With LDA, we obtain for HgZnS2 [P3m1] (-1.6% isotropic strain within the (0001) plane) a strain along the (0001) plane normal of 1.295 %.
Calculations on Al2SeS [R3m] with r2SCAN+D3(BJ) yield a CBM effective mass of 0.50 m0.
With LDA, we obtain for SiBr4 [P21/c] (+1.5% uniaxial strain along [001], other dimensions held) a CBM effective mass of 0.67 m0.
With r²SCAN, we obtain for a sheet of In6Se5S (remark: doubtful) a mh* (harmonic average over directions) of 7.916 m0.
With GGA-PBEsol, we obtain for CoPtSi2 [P4/mmm] an a of 2.865 Å, a c-axis lattice parameter of 5.976 Å, a ρ_calc of 10.50 g cm⁻³ and a mean nearest-neighbor separation of 2.466 Å.
Calculations on PbIn2ZrO6 [R32] with HSE06@PBE yield a calculated lowest direct bandgap of 3.430 eV.
With GGA-PBE, we obtain for NbW2Mo [Pmmm] (sheared by +3.38% between the [100] and [001] axes) a calculated bandgap energy of 0.0 eV.
With LDA, we obtain for LiSbZr2O6 [C2/m] an E_form of -2.9 eV/atom.
Calculations on an ultrathin sheet of SnBiSbTe4 with GGA-PBE yield an a of 4.414 Å, a mean nearest-neighbor separation of 3.107 Å and an out-of-plane distance between the outermost atoms of 11.23 Å.
With PET-OMat-S (machine-learned potential), we obtain for FeCoB [Amm2] (+3% uniaxial strain along [100]) an E_strain of 7.292 meV atom⁻¹ and a uniaxial stress (+ tensile, − compressive) of 8.532 GPa.
With GGA-PBEsol, we obtain for stannite Cu2ZnSnS4 a mean atomic volume of 19 Å3/atom. Measurements on Cu2ZnSnS4 (I-4) find a volume of 20.02 Å³/atom (293 K, diffraction).
Calculations on high cristobalite (SiO2) (+1% isotropic strain within the (110) plane) with BKS (force field) yield an E_strain of 2.891 meV atom⁻¹ and an avg. in-plane stress (+ = tension) of 2.738 GPa.
Calculations on ZrBr4 [P2/c] (+1.5% isotropic strain within the (001) plane) with HSE06@PBE yield a calculated bandgap energy of 4.2 eV.
With GGA-PBEsol, we obtain for Pb2BiTaO6 [Amm2] (+1% (001) biaxial strain, out-of-plane dimension fixed) a calculated lowest direct bandgap of 1.896 eV.
Calculations on CdMnSe2 [P3m1] with LDA yield a net magnetic moment μ of 1.2 μB/atom.
With r²SCAN, we obtain for SrVGe2O7 [Cmcm] a max. atomic spin moment ms of 1.050 Bohr magnetons.
With GGA-PBEsol, we obtain for Ga3P2As [P3m1] (uniaxial [0001] strain of +1.5%) a mean atomic volume of 22 Å3/atom.
Calculations on Fe2SbO5 [I41/amd] with CHGNet 0.3.0 (machine-learned potential) yield a mean atomic volume of 14 Å3/atom.
Calculations on Sn2Ge3Te5 [C2/m] (+1% isotropic strain within the (001) plane) with rev-vdW-DF2 yield an E_strain of 1.749 meV atom⁻¹ and an avg. in-plane stress (+ = tension) of 0.915 GPa.
Calculations on PtMoTeO8 [P3m1] (same cell size and shape as ZrMoTeO8) with r²SCAN yield a calculated lowest direct bandgap of 1.406 eV.
Calculations on PtCo3Si4 [Amm2] (+0.5% isotropic strain within the (010) plane) with GGA-PBEsol yield a first-shell Co bond distance (max.) of 2.896 Å and a strain along the (010) plane normal of -0.696 %.
Calculations on K2TaBiO6 [P4/mmm] (at 4 GPa) with GGA-PBEsol yield an a of 4.049 Å, a c-axis lattice parameter of 8.102 Å, a ρ_calc of 7.052 g cm⁻³ and a mean nearest-neighbor separation of 2.163 Å.
Calculations on HfN [Fm-3m] (same cell size and shape as InN) with PET-OMAD-S (machine-learned potential) (remark: without LO-TO splitting) yield a top zone-centre optical mode of 426 cm-1.
With GGA-PBE, we obtain for NaGe [I41/acd] a mean atomic volume of 33 Å3/atom.
Calculations on OsSnSe [Pmn21] with GGA-PBEsol yield a ρ_calc of 11.09 g cm⁻³, a mean nearest-neighbor separation of 2.496 Å, an a of 3.114 Å, a b of 5.778 Å, a c-axis lattice parameter of 6.456 Å and a mean Se-site bond distance (CN = 4) of 2.541 Å.
Calculations on Fe2PtNi2 [R-3m] with EAM (force field) yield a lowest Γ-point phonon frequency excluding acoustic modes (imaginary reported as negative) of 47.70 cm-1.
Calculations on ScIn2AlO6 [R3] with GGA-PBEsol (remark: doubtful) yield a mh* (harmonic average over directions) of 2.259 m0.
With optB88-vdW, we obtain for Nb [Im-3m] a bulk modulus K of 174 GPa. Measurements on Nb (Im-3m) find a bulk modulus of 170.2 GPa (300 K).
Calculations on Zr5Ge3 [P63/mcm] (uniaxial [0001] strain of +3%) with r²SCAN yield a calculated bandgap energy of 0.0 eV. Experimentally, unstrained Zr5Ge3 (P63/mcm) has a band gap of 0 eV (metallic, no gap).
With MACE-MPA-0 (machine-learned potential), we obtain for AgCuAuSn [F-43m] a single-crystal elastic constant C11 of 78.25 GPa, a single-crystal elastic constant C12 of 94.28 GPa and a single-crystal elastic constant C44 of 16.52 GPa.
Calculations on CoAu2Cu [C2/m] (+6.75% shear strain between [100] and [010]) with GGA-PBEsol yield a mean nearest-neighbor separation of 2.612 Å, a minimum first-shell coordination distance d_min of Cu of 2.625 Å and a first-shell Cu bond distance (max.) of 2.838 Å.
Calculations on AlYO3 [P3m1] with LDA yield a mean atomic volume of 11 Å3/atom. When AlYO3 (P63/mmc) is measured, the volume is 12.34 Å³/atom (diffraction).